We ran PBEsol on the (0001) surface of VGaSb (P3112) (9.3 Å film) and found that its work function Φ is 4.21 eV.
We ran PBE on TiMoAl6 (010) (C2/m) (3.8 Å film) and found that its work function Φ is 4.23 eV.
We ran PBE on a sheet of BeZnSi2C2S2 (remark: doubtful) and found that its work function Φ is 4.16 eV.
We ran PBEsol on the (010) surface of PdNiSi2 (Pmc21) (5.9 Å film) and found that its work function Φ is 4.22 eV.
We ran r²SCAN on RuNiGe2 (100) (P21) (4.8 Å film) and found that its work function Φ is 4.53 eV.
When a thin (0001)-oriented layer of ScCd3 (about 10 Å thick) is calculated with r²SCAN, the work function Φ is 3.97 eV.
As measured, C (graphene monolayer, P63/mmc) has a work function of 4.4 eV (monolayer, UPS). When a sheet of graphite (C) (P63/mmc) (4 layers) is calculated with LDA, the work function Φ is 4.73 eV.
When ordered SrCaSi0.5Ge0.5 (100) (Pmn21) (4.9 Å film) is calculated with PW91, the work function Φ is 2.10 eV.
We ran revPBE on ZrTi2N2O (110) (I4mm) (8.7 Å film) and found that its work function Φ is 2.01 eV.
We ran revPBE on TiNbGe2Si2 (100) (C2) (6.4 Å film) and found that its work function Φ is 3.96 eV.
We ran PBEsol on Au2SnTe3 (100) (Imm2) (6.8 Å film) and found that its work function Φ is 4.74 eV.
We ran r²SCAN on a thin (001)-oriented layer of NbC (about 9 Å thick, with Hf for the outermost Nb) and found that its work function Φ is 3.50 eV.
When the (100) surface of Ag2NiSn (P4/nmm) (8.4 Å film) is calculated with PBEsol, the work function Φ is 4.50 eV.
We ran PBE on ordered PbS0.8Se0.2 (100) (Immm) (6.4 Å film) and found that its work function Φ is 4.33 eV.
In experiments on CuO (C2/c), the work function is 5.34 eV (photoemission). We ran r²SCAN on CuO (101) (P42/mmc) (7.6 Å film) and found that its work function Φ is 5.45 eV.
When B2 PdAl (110) (Pm-3m) (10.8 Å film) is calculated with optB88-vdW, the work function Φ is 4.73 eV.